formula  space group  functional  volume [Å³ per atom]  expt.
rhombohedral lithium niobate  R3c, No. 161  GGA-PBEsol  10.6  volume 10.62 Å³/atom (300 K, diffraction)
SrHfZn2  P4/mmm  MACE-MPA-0 (machine-learned potential)  22.8  -